Simulation summary

Calculations on chalcopyrite copper aluminum ditelluride with B3LYP yield a volume per atom of 29.0 Å3/atom.
Calculations on BaSr2O3 [P-3m1] with r2SCAN0 yield a volume per atom of 18.2 Å3/atom.
Calculations on MnTi2F9 [P-3m1] with r2SCAN+U yield a volume per atom of 15.5 Å3/atom.
Calculations on Sc5SbSe4 [Immm] with DFT-PBEsol yield a volume per atom of 20.6 Å3/atom.
Calculations on 2H-tungsten ditelluride with r2SCAN+rVV10 yield a volume per atom of 25.7 Å3/atom.
With hybrid DFT (HSE06), we obtain for ZnInAlO4 [Cmcm] a volume per atom of 11.5 Å3/atom.
With DFT (r2SCAN), we obtain for Mn2FeZnN [P4/mmm] a volume per atom of 11.8 Å3/atom.
With r2SCAN+U+rVV10, we obtain for Mg3V2O8 [Cmce] a volume per atom of 10.9 Å3/atom.
Calculations on ordered Mg0.5Cd0.5Te0.25Se0.75 [C2] with HSEsol yield a volume per atom of 28.4 Å3/atom.
With DFT (r2SCAN), we obtain for RbNa2AsO4 [I-42m] a volume per atom of 15.6 Å3/atom.
Calculations on In5Ge [Cmmm] with DFT (r2SCAN) yield a volume per atom of 25.5 Å3/atom.
With HSEsol, we obtain for Cs2P3 [Fmmm] a volume per atom of 34.8 Å3/atom. In experiments on it, the volume is 35.29 Å³/atom (diffraction).